[DFT (PBEsol)] α-rhombohedral B, (0001) in-plane biaxial strain of +1.2%: volume = 7.3 Å³ per atom [observed: unstrained B (R-3m): volume 7.32 Å³/atom (diffraction)]
[r²SCAN+SOC] Pd2AuSn2 [P-3m1]: volume = 19.7 Å³ per atom